compound  symmetry  functional  result  observed
Sc2Co  I4/mcm  B3LYP  cell parameter a 6.362 Å; c lattice constant 5.786 Å  a = 6.374, c = 5.616 Å (CuAl2 type)
rhombohedral S  -  OFR2  cell parameter a 10.694 Å; c lattice constant 4.304 Å  a = 10.818, c = 4.28 Å (rhombohedral, S6 rings, 298 K, X-ray diffraction)
MgNb2O6  Pbcn  r2SCAN+rVV10  cell parameter a 14.183 Å; b 5.691 Å; c lattice constant 5.015 Å  a = 14.188, b = 5.7, c = 5.033 Å (diffraction, on the paper's own axes)
Ce1 O4 P1  P21/c  BLYP  cell parameter a 6.593 Å; b 7.174 Å; c lattice constant 8.348 Å; β 125.70 °  b = 7.016 Å (diffraction, on the paper's own axes)
B11 Ba4 F1 O20  Cmc21  DFT-PBEsol  cell parameter a 18.858 Å; b 10.678 Å; c lattice constant 8.620 Å  a = 18.811, b = 10.715, c = 8.603 Å (296 K, diffraction, on the paper's own axes)
B2 ScRh  Pm-3m  vdW-DF-cx  cell parameter a 3.189 Å  a = 3.206 Å (experimental lattice constant quoted from earlier work)
2H-WSe2  -  rev-vdW-DF2  cell parameter a 3.301 Å; c lattice constant 13.098 Å  a = 3.28, c = 12.98 Å (hexagonal)
Th3Si2  P4/mbm  LAK  cell parameter a 7.928 Å; c lattice constant 4.249 Å  a = 7.841, c = 4.166 Å (tetragonal)
NaCl-type RbI  -  DFT (LDA)  cell parameter a 7.105 Å  a = 7.32 Å (rocksalt)
Ho1 Ni1 Sb1  F-43m  DFT-r2SCAN  cell parameter a 6.286 Å  a = 6.29 Å (diffraction)
YAB (YAl3(BO3)4)  -  revPBE  cell parameter a 9.404 Å; c lattice constant 7.383 Å  a = 9.295, c = 7.243 Å (huntite type, single crystal, X-ray diffraction)
β-YF3  -  optB86b-vdW  cell parameter a 6.365 Å; b 6.880 Å; c lattice constant 4.402 Å  a = 6.354, b = 6.854, c = 4.395 Å (diffraction, on the paper's own axes)
Cs3As  P63cm  DFT-HSE06  cell parameter a 10.945 Å; c lattice constant 11.306 Å  a = 10.783, c = 11.147 Å (single crystal, 293 K, single-crystal X-ray diffraction)
hexagonal TbInO3  P63cm  revPBE  cell parameter a 6.420 Å; c lattice constant 12.451 Å  a = 6.319, c = 12.295 Å (hexagonal YMnO3 type)
Bi1 Ge1 Rb1 S4  P21/c  HSE06+D3  cell parameter a 6.481 Å; b 6.678 Å; c lattice constant 17.605 Å; β 108.70 °  -
alpha-SnSe  -  DFT-PBE  cell parameter a 11.790 Å; b 4.206 Å; c lattice constant 4.568 Å  a = 11.5, b = 4.15, c = 4.44 Å (orthorhombic GeS-type layered (gamma phase), ceramic, 300 K, Pnma setting, powder XRD, on the paper's own axes)
Eu3 S9 Sb4  Pnma  PBE0  cell parameter a 16.565 Å; b 3.961 Å; c lattice constant 24.365 Å  a = 16.495, b = 4.031, c = 23.843 Å (diffraction, on the paper's own axes)
Pb1 Se2 Ta1  P-6m2  revPBE+D3  cell parameter a 3.404 Å; c lattice constant 9.323 Å  a = 3.447, c = 9.353 Å (295 K, powder X-ray diffraction)
Tm1 Zn1  Pm-3m  vdW-DF2  cell parameter a 3.595 Å  a = 3.516 Å (CsCl type, 298 K)
zircon-type LuVO4  I41/amd  SCAN  cell parameter a 7.006 Å; c lattice constant 6.192 Å  a = 7.026, c = 6.231 Å (zircon)
chalcopyrite AgGaS2  -  HSEsol  cell parameter a 5.680 Å; c lattice constant 10.394 Å  a = 5.75 Å (chalcopyrite, 300 K)
C3 Fe7  Pnma  DFT-r2SCAN  cell parameter a 4.499 Å; b 6.854 Å; c lattice constant 11.805 Å  a = 4.537, b = 6.892, c = 11.913 Å (diffraction, on the paper's own axes)
Ni2SiO4 spinel  -  LAK  cell parameter a 8.111 Å  a = 8.044 Å (spinel, single crystal, single-crystal X-ray diffraction)
CaTa2O6  Pnma  revPBE  cell parameter a 11.275 Å; b 7.615 Å; c lattice constant 5.468 Å  a = 11.068, b = 7.505, c = 5.378 Å (diffraction, on the paper's own axes)
kotoite (Mg3(BO3)2)  -  B3LYP  cell parameter a 4.520 Å; b 5.439 Å; c lattice constant 8.455 Å  a = 4.497, b = 5.398, c = 8.416 Å (diffraction, on the paper's own axes)
B6 P1  R-3m  DFT-r2SCAN  cell parameter a 5.977 Å  a = 5.99, c = 11.84 Å (rhombohedral)
F6 Gd1 K3  P21/c  BEEF-vdW  cell parameter a 6.510 Å; b 6.767 Å; c lattice constant 11.265 Å; β 124.31 °  a = 6.376, b = 6.592 Å (single crystal, single-crystal X-ray diffraction, on the paper's own axes)
Bi1 S2 Tl1  R-3m  DFT-PBEsol  cell parameter a 4.083 Å; c lattice constant 21.784 Å  a = 4.104, c = 21.872 Å (295 K, diffraction)
AgAsSe2  R-3m  rVV10  cell parameter a 3.974 Å; c lattice constant 19.825 Å  a = 3.915, c = 20.376 Å (diffraction)
zinc blende CuCl  F-43m  revPBE+D3  cell parameter a 5.318 Å  a = 5.42 Å (ZnS type)
zinc-blende HgSe  F-43m  r2SCAN-L  cell parameter a 6.237 Å  a = 6.07 Å (zinc blende, 300 K)
Ba2 Cu1 O6 Te1  C2/m  LAK  cell parameter a 10.440 Å; b 5.766 Å; c lattice constant 10.217 Å; β 107.58 °  -